Calculated properties

Q: What does PBEsol give for K6Si2O7 (P21/c) (+1.6% uniaxial strain along [010])?
A: The volume is 16.9 Å^3/atom.
When unstrained K6Si2O7 (P21/c) is measured, the volume is 17.05 Å³/atom (diffraction).

Task: estimate the PBE+D3(BJ) result for Sb2SeTe2 (R3m).
Answer: formation energy from the elements -0.16 eV per atom

Q: What does LDA give for GaAl3N4 (Pm) (under biaxial strain of +2.25% in the (001) plane)?
A: The calculated electronic band gap is 3.23 eV.
Experiment gives GaAl3N4 (alloy, P63mc) a band gap of 5.2 eV (film, doped, 295 K, photoluminescence).

Q: What does PBE give for Cd2HgF6 (C2/c)?
A: The calculated electronic band gap is 1.98 eV.

Q: What does SevenNet-l3i5 (machine-learned potential) give for Nb6CoCu (Pm-3)?
A: The volume is 16.8 Å^3/atom.

Task: estimate the PBE+U result for CaTi2CrO7 (P21/m).
Answer: magnetic moment 0.18 μB per atom

Task: estimate the PBE result for wurtzite BN ([1-100] axis strained uniaxially by +1.2%).
Answer: electron effective mass 0.42 m_0

Q: What does PBEsol give for PbWSe4 (I41/a)?
A: The volume is 27.9 Å^3/atom.

Q: What does PBEsol give for In2GaNSb2 (P3m1)?
A: The volume is 25.7 Å^3/atom.

Task: estimate the PBE result for Sr2ZrVO6 (P4/mmm).
Answer: magnetic moment 0.10 μB per atom

Q: What does PBEsol give for MgZnO2 (P3m1)?
A: The directional harmonic mean hole mass ⟨1/mh*⟩⁻¹ is 1.016 m_0.

Q: What does PBE give for 4H-Ge (under biaxial strain of -3% in the (0001) plane)?
A: The out-of-plane strain normal to (0001) is 1.067 %.

Q: What does PBEsol give for HfWO5 (Cm) (under biaxial strain of -0.5% in the (100) plane)?
A: The ΔE vs. the undeformed cell is 0.737 meV/atom and the average of the two in-plane principal stresses (tension taken as positive) is -1.446 GPa.

Task: estimate the SevenNet-l3i5 (machine-learned potential) result for PbSeO4 (C2/c) (remark: without LO-TO splitting).
Answer: top zone-centre optical mode 855 cm-1

Task: estimate the GFN1-xTB (tight binding) result for TiO2 (Pnma) (under biaxial strain of +3% in the (001) plane, other dimensions fixed) (remark: doubtful: it relaxed to a cell whose proportions differ from the given one's by over 8%).
Answer: directional harmonic mean hole mass ⟨1/mh*⟩⁻¹ 1.387 m_0, ΔE vs. the undeformed cell 15.63 meV/atom and average of the two in-plane principal stresses (tension taken as positive) 5.215 GPa
Measurements on unstrained TiO2 (anatase, I41/amd) find a hole mass of 0.8 m_e.

Task: estimate the PBEsol result for Lu2O2S (P-3m1).
Answer: calculated electronic band gap 2.96 eV
In the lab, Lu2O2S (P-3m1) shows an optical gap of 4.48 eV (at an unstated temperature, by diffuse reflectance, on a powder).

Task: estimate the PBE+D3(BJ)+SOC result for dhcp Au (relaxed from P63/mmc).
Answer: density of states within about 0.2 eV of the Fermi energy 0.305 states/eV per atom and average vF 12.32 10⁵ m/s

Task: estimate the RPBE result for LaAgCoGe2 (I-4m2).
Answer: magnetic moment 0.27 μB per atom

Q: What does PBE give for CdIn2Se4 (I-42m)?
A: The formation energy from the elements is -0.59 eV per atom.

Task: estimate the PBEsol result for ferroelectric LiTaO3 (R3c).
Answer: C33 275.6 GPa and C44 97.40 GPa
As measured, it has a C33 of 279.8 GPa (trigonal, single crystal) and a C44 of 96.8 GPa (trigonal, single crystal).

Q: What does MACE-MPA-0 (machine-learned potential) give for CuSnO2 (P4/nmm) (remark: doubtful: it includes the strain energy of another functional's geometry)?
A: The formation energy from the elements is -1.00 eV per atom.

Task: estimate the WC result for Pt3Au (Pm-3m) (on the lattice of Ni3Au).
Answer: lowest optical phonon frequency at Γ (imaginary shown as negative) 205.3 cm-1

Q: What does PBEsol give for a sheet of WSeTe?
A: The CBM depth below vacuum is 3.44 eV.

Q: What does optB88-vdW give for LiLaRu2O6 (P4/mmm)?
A: The magnetic moment is 0.11 μB per atom.

Task: estimate the PBEsol result for SnSiO4 (Cmmm).
Answer: directional harmonic mean hole mass ⟨1/mh*⟩⁻¹ 1.350 m_0

Task: estimate the GFN1-xTB (tight binding) result for CSi7 (Cm) (under biaxial strain of +0.75% in the (001) plane).
Answer: volume 19.0 Å^3/atom

Q: What does LDA give for thortveitite-type In2Si2O7 (remark: doubtful)?
A: The directional harmonic mean hole mass ⟨1/mh*⟩⁻¹ is 2.045 m_0.

Task: estimate the MACE-MPA-0+D3(BJ) (machine-learned potential) result for HfSi3O8 (R3m).
Answer: formation energy from the elements -3.00 eV per atom

Q: What does PBEsol give for HfNbTi2Si4 (Pmmm) (at p = 10 GPa)?
A: The volume is 14.3 Å^3/atom.

Task: estimate the Stillinger-Weber (force field) result for HgCd2S2Se (P3m1).
Answer: volume 25.8 Å^3/atom

Task: estimate the PET-OMAD-S (machine-learned potential) result for NbWHf2Ge8 (Pmmm).
Answer: B0 136 GPa

Task: estimate the PBE result for CoNiSi4 (R-3m) (uniaxially strained by +4.5% along [0001], zero transverse strain).
Answer: average distance from each atom to its closest neighbor 2.351 Å, minimum first-shell distance around Ni 2.370 Å and longest Ni bond length in the first coordination shell 2.446 Å